Relaxed structures from a DFT study of Si on Hf's site in HfO2 (P42/nmc)

They can include metastable forms and reference structures, such as a clean host or a free molecule. Learned potentials proposed many of the starting structures, and made any amorphous part.

A periodic cell (19 Hf, 40 O and 1 Si atoms, charge +2), relaxed in r2SCAN with forces of up to 0.48 eV/Å left:
60
Lattice="3.5764 7.1528 -5.2019 3.5764 7.1528 5.2019 7.1528 -3.5764 -5.2019" pbc="T T T"
O 9.799 2.741 -8.11
O 8.042 4.469 -7.594
Hf 6.3 4.424 -6.575
Hf 9.877 4.455 -6.564
O 10.15 2.71 -5.527
O 6.223 6.145 -5.509
O 13.426 9.957 -5.489
O 6.267 2.778 -5.423
O 9.871 6.236 -5.382
O 8.11 0.976 -4.959
O 8.197 4.401 -5.018
O 11.862 7.974 -4.95
O 8 8.021 -4.819
Hf 8.089 -0.832 -3.968
Hf 4.402 6.197 -3.952
Hf 8.041 6.153 -3.998
Hf 7.989 2.689 -3.853
Hf 11.576 9.833 -3.94
Hf 4.493 2.673 -3.82
Hf 7.947 9.812 -3.85
Hf 11.51 6.407 -3.699
O 9.861 2.627 -2.919
O 2.672 2.695 -2.903
O 6.289 6.289 -2.924
O 6.212 10.176 -2.89
O 6.354 -0.992 -2.809
O 6.229 2.837 -2.827
O 9.671 6.482 -2.788
O 9.758 9.744 -2.838
O 8.074 4.478 -2.39
O 4.464 4.551 -2.357
O 8.126 11.768 -2.375
O 7.947 1.045 -2.34
O 4.632 7.877 -2.28
O 11.591 8.079 -2.315
O 4.51 0.907 -2.213
O 7.687 8.185 -2.077
Si 6.172 7.566 -1.617
Hf 6.247 11.799 -1.439
Hf 2.625 0.88 -1.295
Hf 6.264 4.393 -1.285
Hf 2.67 4.504 -1.338
Hf 9.783 4.554 -1.285
Hf 6.265 0.832 -1.232
Hf 9.662 8.109 -1.236
O 6.196 6.34 -0.462
O 5.893 8.821 -0.364
O 6.416 2.592 -0.25
O 2.723 2.721 -0.294
O 9.917 6.268 -0.229
O 7.97 4.536 0.246
O 7.692 11.469 0.211
O 1.037 0.898 0.323
O 4.675 4.391 0.275
O 4.676 8.245 0.33
O 8.366 8.062 0.447
Hf 4.538 6.174 1.234
Hf 8.139 6.284 1.35
O 6.298 6.431 2.24
O 4.38 8.189 2.895

A periodic cell (19 Hf, 40 O and 1 Si atoms, charge +4), relaxed in r2SCAN with forces of up to 0.38 eV/Å left:
60
Lattice="3.5764 7.1528 -5.2019 3.5764 7.1528 5.2019 7.1528 -3.5764 -5.2019" pbc="T T T"
O 9.941 5.821 -8.105
O 9.831 2.842 -7.981
O 7.841 4.386 -7.557
Hf 9.587 4.472 -6.49
O 6.207 2.788 -5.493
O 6.179 6.206 -5.484
O 10.117 6.165 -5.48
O 9.824 2.76 -5.353
O 13.301 9.932 -5.426
O 7.993 1.002 -5.03
O 8.096 4.559 -4.957
O 11.71 8.031 -4.947
O 8.081 8.003 -4.766
Hf 7.94 -0.814 -4.101
Hf 4.347 2.704 -4.051
Hf 4.337 6.196 -4.076
Hf 7.888 2.775 -3.957
Hf 7.789 6.255 -3.789
Hf 11.475 6.262 -3.828
Hf 11.523 9.758 -3.796
O 6.111 9.406 -3.045
O 6.113 2.654 -2.86
O 5.976 6.086 -2.865
O 9.674 6.323 -2.861
O 9.658 9.653 -2.873
O 9.643 2.62 -2.784
O 4.185 4.322 -2.571
O 7.83 11.523 -2.566
O 7.946 0.729 -2.393
O 7.903 4.441 -2.404
O 11.623 8.022 -2.414
O 4.498 0.504 -2.08
O 7.731 7.786 -1.976
Hf 5.991 4.336 -1.588
Si 6.358 8.587 -1.645
Hf 2.555 0.867 -1.365
Hf 9.678 4.53 -1.391
Hf 9.602 11.655 -1.405
Hf 2.613 4.614 -1.283
Hf 6.09 11.772 -1.293
Hf 6.273 0.833 -1.179
O 4.862 7.828 -1.179
Hf 9.701 8.055 -1.242
O 6.476 9.768 -0.54
O 2.707 2.752 -0.385
O 9.981 6.236 -0.341
O 6.24 2.686 -0.237
O 7.037 5.417 -0.062
O 4.505 4.605 0.025
O 7.881 11.653 0.048
O 8.163 4.482 0.246
O 0.982 0.878 0.283
O 4.815 7.922 0.309
O 8.377 7.992 0.513
Hf 4.455 2.76 1.068
Hf 4.246 6.172 1.4
Hf 8.056 6.305 1.529
O 6.211 9.453 2.147
O 6.093 6.24 2.314
O 4.285 7.999 2.759

A periodic cell (47 Hf, 96 O and 1 Si atoms, charge +4), relaxed in r2SCAN:
144
Lattice="0 -7.1528 10.4038 7.1528 -10.7293 0 7.1528 10.7293 0" pbc="T T T"
O 8.061 -6.255 0.191
O 4.486 -2.707 0.248
O 11.619 -2.659 0.222
O 4.524 4.476 0.208
O 4.534 -6.283 0.28
O 8.146 -2.675 0.322
O 0.899 0.86 0.286
O 4.54 0.854 0.325
O 8.024 0.914 0.289
O 11.721 0.88 0.271
O 8.086 4.437 0.293
O 8.055 7.985 0.254
O 2.713 2.685 1.075
Hf 7.828 -8.048 1.222
Hf 8.103 -4.482 1.245
Hf 11.621 -4.463 1.199
Hf 0.974 -0.956 1.249
Hf 4.539 -4.493 1.328
Hf 4.452 -0.948 1.308
Hf 8.049 -0.857 1.348
Hf 11.735 -0.859 1.343
Hf 4.749 2.704 1.266
Hf 8.145 2.684 1.302
Hf 11.623 2.66 1.272
Hf 8.012 6.197 1.368
O 6.385 -4.693 2.288
O 2.719 -4.469 2.349
O 9.873 -4.523 2.347
O 2.688 -1.277 2.267
O 9.887 -0.979 2.3
O 6.151 5.979 2.32
O 6.221 -8.233 2.382
O 13.587 -0.756 2.371
O 6.197 -0.748 2.353
O 6.397 2.563 2.411
O 9.89 2.624 2.35
O 8.165 -6.574 2.843
O 0.799 -2.888 2.842
O 4.591 -2.834 2.848
O 11.72 -2.662 2.819
O 4.509 -6.304 2.875
O 8.003 -2.624 2.907
O 8.123 0.774 2.909
O 11.656 0.753 2.904
O 4.343 4.117 2.873
O 8.067 4.431 2.905
O 8.479 -9.686 3.037
O 4.173 1.014 3.019
Hf 2.683 -2.789 3.801
Hf 9.891 -2.595 3.818
Hf 6.386 -9.828 3.943
Hf 2.731 -6.325 3.888
Hf 6.323 -6.261 3.859
Hf 13.428 -2.664 3.928
Hf 6.311 0.889 3.864
Hf 9.92 0.874 3.895
Si 2.76 0.97 3.944
Hf 6.226 4.448 3.906
Hf 9.817 -6.14 3.972
Hf 6.277 -2.65 3.98
O 9.96 -8.306 4.822
O 6.226 -7.99 4.941
O 2.457 -4.608 4.911
O 6.299 -4.517 4.91
O 13.447 -4.418 4.936
O 9.571 -4.318 4.872
O 5.851 -0.821 4.909
O 2.865 -0.444 4.852
O 5.836 2.597 4.925
O 9.742 2.638 4.949
O 6.22 -11.666 4.955
O 9.754 -0.878 4.957
O 11.463 -6.053 5.412
O 4.249 -2.83 5.394
O 11.543 -2.664 5.44
O 1.069 -2.58 5.407
O 4.48 -9.828 5.46
O 4.391 -6.265 5.473
O 8.179 -6.303 5.472
O 7.792 0.896 5.489
O 7.743 4.364 5.513
O 7.764 -9.824 5.58
O 7.755 -2.56 5.568
Hf 0.88 -4.473 6.43
Hf 7.99 -11.598 6.509
Hf 4.486 -8.052 6.486
Hf 7.993 -8.06 6.522
Hf 11.608 -7.752 6.523
Hf 8.014 -4.43 6.479
Hf 4.433 -1.136 6.49
Hf 11.613 -0.874 6.486
Hf 4.436 -4.551 6.555
Hf 11.637 -4.344 6.582
Hf 8.043 -0.847 6.587
Hf 8.032 2.661 6.555
O 4.423 0.919 6.723
O 9.788 -11.702 7.505
O 6.219 -11.617 7.546
O 2.687 -7.975 7.517
O 9.795 -7.976 7.533
O 9.813 -4.451 7.517
O 13.408 -4.467 7.543
O 6.219 -4.397 7.526
O 6.238 -8.023 7.564
O 2.65 -4.455 7.559
O 6.232 -0.889 7.569
O 9.843 -0.872 7.562
O 6.227 2.718 7.584
O 7.989 -13.402 8.004
O 4.452 -2.65 8.014
O 4.453 -9.806 8.053
O 8.028 -9.822 8.114
O 0.891 -6.275 8.079
O 4.477 -6.232 8.094
O 7.99 -6.192 8.082
O 11.613 -6.233 8.051
O 8.059 -2.659 8.113
O 11.613 -2.69 8.072
O 8.09 0.915 8.079
O 4.442 0.898 8.196
Hf 2.668 -6.395 9.036
Hf 2.613 -2.563 8.981
Hf 6.253 -13.384 9.1
Hf 2.727 -9.929 9.145
Hf 6.21 -9.83 9.091
Hf 13.419 -6.309 9.113
Hf 9.769 -6.246 9.057
Hf 6.239 -2.673 9.079
Hf 9.825 -2.701 9.125
Hf 9.714 -9.737 9.207
Hf 6.246 -6.299 9.161
Hf 6.369 0.874 9.159
O 2.713 -4.478 10.005
O 6.3 -15.198 10.148
O 6.296 -11.594 10.131
O 9.843 -11.602 10.114
O 2.69 -8.089 10.121
O 9.805 -7.97 10.148
O 6.312 -8.091 10.161
O 13.458 -8.085 10.169
O 6.261 -4.462 10.161
O 9.881 -4.494 10.154
O 6.29 -0.894 10.163
O 9.879 -0.941 10.168

A periodic cell (47 Hf, 96 O and 1 Si atoms, charge +4), relaxed in r2SCAN:
144
Lattice="0 -7.1528 10.4038 7.1528 -10.7293 0 7.1528 10.7293 0" pbc="T T T"
O 8.057 -6.109 0.173
O 8.051 -2.587 0.175
O 8.054 0.945 0.231
O 8.036 4.363 0.234
O 4.38 4.516 0.174
O 8.081 7.885 0.179
O 4.676 -6.295 0.337
O 4.459 -2.656 0.251
O 11.792 0.907 0.276
O 11.814 -2.636 0.356
O 4.296 0.86 0.406
O 0.999 0.87 0.461
Hf 7.998 -7.908 1.109
Hf 8.065 -4.355 1.227
Hf 11.57 -4.443 1.182
Hf 0.885 -1.051 1.157
Hf 4.433 2.758 1.161
Hf 4.525 -4.456 1.256
Hf 11.659 -0.858 1.324
Hf 7.951 -0.827 1.286
Hf 11.615 2.671 1.334
Hf 7.91 6.137 1.278
Hf 4.34 -0.933 1.352
Hf 7.955 2.645 1.362
O 9.694 -8.433 2.216
O 6.114 5.997 2.235
O 6.372 -8.273 2.299
O 6.329 -4.556 2.288
O 2.641 -4.546 2.282
O 9.852 -4.376 2.331
O 2.563 -1.165 2.346
O 6.154 -0.857 2.321
O 9.807 -0.849 2.251
O 6.135 2.555 2.303
O 9.784 2.677 2.317
O 13.569 -0.638 2.393
O 0.695 -2.879 2.726
O 8.143 -6.339 2.811
O 4.496 -2.844 2.831
O 8.048 -2.604 2.777
O 7.976 0.891 2.848
O 4.308 4.28 2.786
O 4.53 -6.394 2.934
O 11.703 -2.488 2.922
O 11.556 0.923 2.878
O 7.989 4.408 2.888
O 4.238 0.755 3.185
Hf 2.557 -2.891 3.624
Si 2.885 1.54 3.612
Hf 6.292 -2.63 3.83
Hf 9.828 -2.525 3.821
Hf 9.735 0.975 3.843
Hf 6.121 4.537 3.82
Hf 6.142 -9.78 3.879
Hf 2.658 -6.286 3.876
Hf 6.339 -6.221 3.885
Hf 9.832 -6.017 3.939
Hf 13.423 -2.54 4.004
Hf 6.181 0.937 3.989
O 8.599 -10.006 4.072
O 10.144 -8.013 4.721
O 13.55 -4.413 4.835
O 6.67 -8.065 4.87
O 2.908 -4.501 4.887
O 6.483 -4.43 4.854
O 9.969 -4.265 4.909
O 6.412 -0.872 4.895
O 9.949 -0.775 4.898
O 9.966 2.7 4.932
O 6.278 2.798 4.909
O 6.455 -11.492 5.012
O 3.666 -1.819 5.116
O 1.063 -2.593 5.342
O 11.654 -6.111 5.403
O 8.177 -2.58 5.42
O 8.074 1 5.429
O 4.684 -9.745 5.459
O 4.739 -6.291 5.534
O 8.309 -6.187 5.487
O 4.794 -2.707 5.476
O 11.822 -2.567 5.537
O 8.218 4.513 5.52
O 8.531 -9.907 5.555
O 4.768 0.939 5.669
Hf 11.686 -7.914 6.427
Hf 0.881 -4.424 6.449
Hf 8.063 -4.334 6.444
Hf 8.064 -0.789 6.431
Hf 4.399 -8.022 6.548
Hf 8.016 -7.937 6.539
Hf 11.622 -4.359 6.527
Hf 11.596 -0.786 6.505
Hf 7.933 -11.698 6.625
Hf 4.421 -4.57 6.571
Hf 8.031 2.754 6.554
Hf 4.569 -0.764 6.687
O 9.896 -8.119 7.412
O 9.808 -11.584 7.464
O 6.216 -7.968 7.52
O 6.293 -4.501 7.49
O 9.828 -4.519 7.513
O 13.435 -4.456 7.461
O 2.644 -4.377 7.497
O 9.831 -0.874 7.502
O 6.243 2.696 7.548
O 6.175 -11.64 7.6
O 2.673 -7.978 7.555
O 6.382 -0.922 7.569
O 7.967 -9.801 7.945
O 8.01 -13.335 7.999
O 4.442 -9.795 8.042
O 11.641 -6.247 8.034
O 8.07 -2.767 8.042
O 4.486 -2.653 8.03
O 8.065 0.938 8.022
O 8.077 -6.381 8.073
O 0.889 -6.261 8.148
O 4.418 -6.159 8.14
O 11.593 -2.749 8.111
O 4.49 0.735 8.21
Hf 9.771 -9.755 8.994
Hf 6.276 -2.71 9.044
Hf 2.685 -2.61 9.024
Hf 6.219 -13.351 9.119
Hf 2.659 -9.924 9.096
Hf 6.209 -9.76 9.102
Hf 6.282 -6.253 9.053
Hf 13.39 -6.275 9.102
Hf 9.875 -6.231 9.072
Hf 9.815 -2.749 9.093
Hf 6.303 0.862 9.119
Hf 2.632 -6.285 9.207
O 6.445 -15.186 10.051
O 6.235 -11.531 10.128
O 9.861 -11.514 10.081
O 2.609 -8.122 10.132
O 13.552 -8.068 10.125
O 6.24 -7.987 10.125
O 9.974 -8.018 10.059
O 6.103 -4.485 10.116
O 9.999 -4.491 10.138
O 2.624 -4.392 10.089
O 6.278 -0.959 10.112
O 9.958 -0.986 10.097

A periodic cell (47 Hf, 96 O and 1 Si atoms, charge +2), relaxed in r2SCAN:
144
Lattice="0 -7.1528 10.4038 7.1528 -10.7293 0 7.1528 10.7293 0" pbc="T T T"
O 8.085 -6.128 0.204
O 4.469 4.577 0.214
O 4.605 -6.31 0.324
O 4.469 -2.698 0.302
O 8.039 -2.587 0.277
O 11.782 -2.594 0.334
O 8.006 0.92 0.27
O 11.742 0.925 0.277
O 8.006 4.403 0.287
O 8.087 8.012 0.254
O 1.071 0.92 0.402
O 4.35 0.91 0.381
Hf 8.026 -7.909 1.15
Hf 11.617 -4.384 1.241
Hf 4.529 2.809 1.157
Hf 4.553 -4.49 1.319
Hf 8.108 -4.364 1.25
Hf 0.958 -0.909 1.273
Hf 4.422 -0.893 1.302
Hf 8.022 -0.822 1.349
Hf 11.701 -0.819 1.349
Hf 7.967 6.22 1.262
Hf 8.04 2.654 1.366
Hf 11.665 2.654 1.367
O 9.853 -8.153 2.156
O 6.366 -8.21 2.293
O 2.658 -4.561 2.303
O 6.378 -4.584 2.289
O 9.867 -4.479 2.328
O 2.687 -1.329 2.27
O 9.866 -0.84 2.279
O 6.194 2.505 2.295
O 9.854 2.634 2.344
O 6.185 6.073 2.283
O 6.183 -0.854 2.355
O 13.528 -0.782 2.375
O 8.122 -6.391 2.84
O 0.751 -2.893 2.8
O 8.097 -2.639 2.84
O 4.436 4.312 2.843
O 4.523 -6.331 2.913
O 4.566 -2.962 2.914
O 11.661 -2.633 2.888
O 8.039 0.863 2.899
O 11.676 0.888 2.921
O 8.029 4.352 2.909
O 8.43 -9.999 3.121
O 4.16 0.723 3.103
Si 2.722 1.464 3.393
Hf 2.606 -2.913 3.642
Hf 2.69 -6.302 3.922
Hf 6.336 -6.258 3.871
Hf 9.849 -6.195 3.924
Hf 6.341 -2.693 3.878
Hf 13.393 -2.669 3.937
Hf 9.863 -2.647 3.916
Hf 9.854 0.916 3.862
Hf 6.21 4.484 3.865
Hf 6.418 -9.861 3.95
Hf 6.178 0.876 3.961
O 9.924 -8.235 4.672
O 6.4 -8.024 4.892
O 2.839 -4.506 4.923
O 6.448 -4.5 4.887
O 13.452 -4.467 4.906
O 9.889 -4.434 4.903
O 6.447 -0.923 4.898
O 9.887 -0.849 4.914
O 6.27 2.736 4.904
O 9.904 2.667 4.942
O 6.235 -11.674 4.975
O 3.687 -1.838 5.139
O 11.564 -6.263 5.447
O 1.03 -2.595 5.378
O 4.579 -9.822 5.492
O 4.569 -6.296 5.511
O 8.251 -6.306 5.487
O 4.807 -2.724 5.523
O 8.167 -2.678 5.48
O 11.615 -2.685 5.505
O 8.055 0.953 5.483
O 8.15 4.509 5.511
O 7.873 -9.904 5.596
O 4.777 0.869 5.621
Hf 8.069 -0.85 6.434
Hf 4.432 -8.08 6.511
Hf 7.971 -8.092 6.498
Hf 11.672 -8.05 6.462
Hf 8.047 -4.468 6.482
Hf 11.595 -4.472 6.52
Hf 0.887 -4.413 6.471
Hf 11.572 -0.872 6.48
Hf 8.063 2.72 6.536
Hf 7.882 -11.636 6.596
Hf 4.417 -4.603 6.574
Hf 4.559 -0.788 6.72
O 9.774 -11.51 7.413
O 9.843 -8.194 7.383
O 2.696 -7.957 7.534
O 6.207 -7.994 7.545
O 6.256 -4.479 7.486
O 9.829 -4.548 7.526
O 13.412 -4.505 7.474
O 2.647 -4.372 7.498
O 9.821 -0.917 7.531
O 6.256 2.691 7.542
O 6.141 -11.666 7.595
O 6.39 -0.918 7.586
O 7.995 -13.359 8.034
O 4.426 -9.808 8.083
O 7.944 -9.832 8.127
O 8.047 -6.318 8.085
O 11.608 -6.296 8.065
O 0.894 -6.25 8.135
O 4.437 -6.14 8.135
O 8.065 -2.802 8.089
O 11.588 -2.786 8.114
O 4.464 -2.581 8.074
O 8.084 0.96 8.073
O 4.508 0.805 8.176
Hf 9.77 -9.744 9.03
Hf 2.656 -2.602 9.043
Hf 6.206 -13.362 9.12
Hf 2.665 -9.888 9.139
Hf 6.268 -6.251 9.083
Hf 9.827 -6.208 9.088
Hf 13.387 -6.244 9.069
Hf 6.279 -2.655 9.074
Hf 9.809 -2.725 9.109
Hf 6.324 0.947 9.148
Hf 6.172 -9.778 9.152
Hf 2.65 -6.256 9.178
O 2.684 -4.363 10.049
O 6.435 -15.186 10.072
O 6.235 -11.573 10.142
O 9.866 -11.512 10.084
O 2.688 -8.074 10.123
O 9.887 -7.996 10.064
O 13.563 -7.993 10.145
O 6.143 -4.458 10.09
O 9.864 -0.961 10.13
O 6.328 -0.88 10.125
O 6.173 -7.998 10.156
O 9.878 -4.486 10.167

A periodic cell (48 Hf and 96 O atoms), relaxed in r2SCAN:
144
Lattice="0 -7.1528 10.4038 7.1528 -10.7293 0 7.1528 10.7293 0" pbc="T T T"
O 4.467 -6.251 0.288
O 8.046 -6.247 0.289
O 4.47 -2.674 0.287
O 8.045 -2.671 0.289
O 11.623 -2.667 0.289
O 0.893 0.908 0.288
O 4.474 0.906 0.287
O 8.043 0.905 0.286
O 11.616 0.906 0.287
O 4.47 4.489 0.284
O 8.04 4.484 0.285
O 8.053 8.063 0.29
Hf 8.07 -8.032 1.302
Hf 4.493 -4.459 1.296
Hf 8.07 -4.454 1.297
Hf 11.645 -4.453 1.298
Hf 0.916 -0.88 1.3
Hf 4.497 -0.879 1.293
Hf 8.071 -0.879 1.294
Hf 11.645 -0.878 1.297
Hf 4.495 2.7 1.291
Hf 8.069 2.696 1.292
Hf 11.643 2.694 1.299
Hf 8.067 6.273 1.291
O 9.857 -8.052 2.303
O 6.275 -8.045 2.305
O 2.697 -4.468 2.301
O 6.277 -4.48 2.303
O 9.854 -4.475 2.304
O 2.702 -0.895 2.304
O 6.28 -0.9 2.308
O 9.852 -0.893 2.301
O 13.427 -0.886 2.305
O 6.277 2.681 2.303
O 9.849 2.684 2.303
O 6.277 6.263 2.305
O 8.064 -9.837 2.889
O 4.484 -6.265 2.888
O 8.066 -6.274 2.888
O 0.908 -2.678 2.887
O 4.49 -2.694 2.885
O 8.065 -2.697 2.89
O 11.639 -2.687 2.889
O 4.49 0.881 2.888
O 8.063 0.887 2.887
O 11.637 0.896 2.889
O 4.489 4.464 2.884
O 8.062 4.465 2.886
Hf 6.281 -9.845 3.897
Hf 2.702 -6.266 3.898
Hf 6.28 -6.266 3.896
Hf 9.858 -6.269 3.896
Hf 2.706 -2.69 3.888
Hf 6.284 -2.691 3.898
Hf 9.858 -2.691 3.9
Hf 13.434 -2.694 3.897
Hf 2.705 0.884 3.895
Hf 6.281 0.883 3.895
Hf 9.856 0.886 3.899
Hf 6.282 4.46 3.893
O 6.241 -11.632 4.904
O 6.252 -8.055 4.905
O 9.825 -8.058 4.903
O 2.662 -4.475 4.903
O 6.255 -4.478 4.904
O 9.821 -4.48 4.902
O 13.393 -4.481 4.904
O 2.665 -0.906 4.906
O 6.252 -0.901 4.911
O 9.829 -0.901 4.903
O 6.243 2.673 4.905
O 9.831 2.676 4.904
O 4.44 -9.84 5.491
O 8.017 -9.844 5.49
O 4.444 -6.261 5.489
O 8.021 -6.267 5.488
O 11.587 -6.267 5.49
O 0.85 -2.691 5.489
O 4.447 -2.69 5.486
O 8.021 -2.686 5.493
O 11.587 -2.692 5.491
O 4.438 0.882 5.488
O 8.022 0.889 5.49
O 8.015 4.462 5.489
Hf 7.991 -11.637 6.496
Hf 4.415 -8.053 6.497
Hf 7.99 -8.056 6.5
Hf 11.566 -8.059 6.495
Hf 0.841 -4.48 6.496
Hf 4.42 -4.478 6.503
Hf 7.996 -4.481 6.493
Hf 11.572 -4.484 6.498
Hf 4.415 -0.907 6.497
Hf 7.991 -0.901 6.504
Hf 11.571 -0.904 6.496
Hf 7.991 2.674 6.499
O 6.209 -11.611 7.508
O 9.784 -11.614 7.507
O 2.633 -8.037 7.506
O 6.208 -8.027 7.506
O 9.786 -8.042 7.504
O 2.63 -4.461 7.503
O 6.214 -4.465 7.503
O 9.787 -4.456 7.505
O 13.363 -4.465 7.506
O 6.205 -0.884 7.508
O 9.79 -0.885 7.506
O 6.207 2.687 7.506
O 7.999 -13.398 8.092
O 4.42 -9.816 8.091
O 7.995 -9.814 8.093
O 0.843 -6.247 8.092
O 4.418 -6.238 8.09
O 8.002 -6.246 8.089
O 11.574 -6.243 8.089
O 4.421 -2.674 8.088
O 7.997 -2.658 8.091
O 11.579 -2.667 8.092
O 4.421 0.91 8.091
O 7.997 0.905 8.094
Hf 6.207 -13.399 9.102
Hf 2.625 -9.822 9.101
Hf 6.199 -9.823 9.098
Hf 9.777 -9.819 9.095
Hf 2.626 -6.245 9.1
Hf 6.203 -6.248 9.094
Hf 9.781 -6.244 9.098
Hf 13.356 -6.243 9.101
Hf 2.629 -2.665 9.1
Hf 6.204 -2.665 9.1
Hf 9.782 -2.67 9.094
Hf 6.201 0.913 9.097
O 6.235 -15.188 10.108
O 6.236 -11.611 10.108
O 9.814 -11.608 10.107
O 2.67 -8.032 10.107
O 6.236 -8.036 10.108
O 9.807 -8.033 10.105
O 13.392 -8.031 10.109
O 2.669 -4.456 10.107
O 6.235 -4.456 10.101
O 9.808 -4.458 10.106
O 6.244 -0.876 10.109
O 9.812 -0.884 10.104

A periodic cell (47 Hf, 96 O and 1 Si atoms, charge +3, atomic moments summing to 0.9 μB), relaxed in r2SCAN:
144
Lattice="0 -7.1528 10.4038 7.1528 -10.7293 0 7.1528 10.7293 0" pbc="T T T"
O 4.464 -2.719 0.241
O 7.984 -2.653 0.234
O 11.686 0.869 0.249
O 4.417 4.523 0.243
O 4.464 -6.279 0.325
O 8.072 -6.22 0.257
O 11.697 -2.648 0.318
O 7.95 0.904 0.296
O 8.078 4.429 0.295
O 8.078 8.017 0.278
O 0.929 0.928 0.374
O 4.445 0.927 0.368
Hf 4.483 -0.931 1.228
Hf 8.083 -7.953 1.303
Hf 4.431 -4.478 1.28
Hf 7.958 -4.443 1.268
Hf 11.639 -4.438 1.292
Hf 0.821 -0.915 1.284
Hf 7.948 -0.879 1.279
Hf 11.569 -0.888 1.314
Hf 11.607 2.655 1.311
Hf 4.361 2.774 1.284
Hf 8.022 6.241 1.291
Hf 7.91 2.646 1.351
O 2.679 -0.973 2.232
O 9.794 -4.461 2.297
O 6.192 -4.436 2.298
O 9.756 -0.869 2.306
O 6.183 -0.797 2.33
O 13.377 -0.832 2.335
O 9.772 2.674 2.289
O 6.263 6.391 2.319
O 6.326 -8.198 2.363
O 9.815 -7.782 2.378
O 2.657 -4.576 2.365
O 6.086 2.565 2.383
O 7.979 -2.657 2.837
O 4.514 4.605 2.812
O 4.499 -6.419 2.942
O 7.967 -6.165 2.864
O 0.92 -2.693 2.897
O 4.434 -2.72 2.851
O 11.6 -2.605 2.926
O 7.962 0.93 2.911
O 11.563 0.896 2.86
O 7.944 4.386 2.878
O 8.264 -10.058 3.016
O 4.162 0.755 3.048
Si 2.651 0.198 3.508
Hf 6.22 -9.882 3.817
Hf 2.618 -6.384 3.839
Hf 9.827 -6.049 3.766
Hf 9.756 -2.597 3.838
Hf 9.739 0.856 3.849
Hf 2.682 -2.904 3.919
Hf 6.198 -2.783 3.887
Hf 13.413 -2.719 3.921
Hf 6.091 0.839 3.934
Hf 6.196 4.384 3.917
Hf 6.254 -6.374 3.96
O 2.699 -0.94 4.731
O 9.627 -9.162 4.798
O 6.717 -11.558 4.877
O 2.844 -4.664 4.937
O 13.378 -4.587 4.928
O 6.403 -4.546 4.908
O 10.049 -4.323 4.869
O 6.252 -0.983 4.909
O 9.939 -0.891 4.938
O 9.943 2.599 4.923
O 6.609 -8.175 4.979
O 6.294 2.669 4.983
O 11.424 -6.424 5.391
O 4.711 -9.902 5.451
O 8.377 -6.278 5.465
O 1.034 -2.844 5.495
O 4.481 -2.773 5.462
O 8.127 -2.685 5.461
O 8.079 0.842 5.473
O 8.135 4.394 5.487
O 4.732 -6.384 5.58
O 11.953 -2.618 5.554
O 4.714 0.87 5.62
O 8.693 -9.587 5.665
Hf 11.652 -4.508 6.429
Hf 8.072 -11.809 6.503
Hf 4.443 -8.173 6.507
Hf 0.912 -4.604 6.548
Hf 4.466 -4.572 6.547
Hf 8.072 -4.442 6.496
Hf 4.55 -0.985 6.47
Hf 8.052 -0.92 6.514
Hf 8.082 2.598 6.502
Hf 11.78 -8.089 6.605
Hf 11.607 -0.908 6.576
Hf 7.954 -7.857 6.715
O 9.89 -11.54 7.42
O 9.889 -7.963 7.432
O 6.291 -11.576 7.502
O 2.701 -8.011 7.517
O 6.3 -4.469 7.523
O 9.875 -4.516 7.479
O 2.676 -4.366 7.531
O 13.437 -4.397 7.526
O 6.284 -0.894 7.544
O 9.818 -0.883 7.545
O 6.155 -7.941 7.617
O 6.366 2.734 7.594
O 8.015 -9.707 8.02
O 11.723 -6.231 8.037
O 8.065 -13.272 8.078
O 4.455 -9.847 8.056
O 8.038 -6.269 8.116
O 0.924 -6.162 8.137
O 8.074 -2.72 8.071
O 4.5 -2.644 8.066
O 11.607 -2.637 8.112
O 8.059 0.899 8.078
O 4.429 -6.086 8.177
O 4.51 1.021 8.163
Hf 9.822 -9.794 9.035
Hf 9.931 -6.255 9.039
Hf 6.258 -13.421 9.078
Hf 2.671 -9.867 9.119
Hf 6.253 -9.853 9.096
Hf 6.282 -2.683 9.085
Hf 2.718 -2.644 9.097
Hf 6.289 0.896 9.15
Hf 2.679 -6.245 9.172
Hf 6.218 -6.22 9.165
Hf 13.454 -6.237 9.166
Hf 9.839 -2.719 9.151
O 6.254 -11.635 10.109
O 9.844 -11.546 10.061
O 2.701 -8.057 10.096
O 6.184 -8.048 10.145
O 9.84 -8.027 10.091
O 9.912 -4.523 10.101
O 6.287 -0.917 10.144
O 9.839 -0.916 10.147
O 6.291 -15.166 10.152
O 13.525 -8.04 10.152
O 2.677 -4.432 10.159
O 6.22 -4.42 10.168
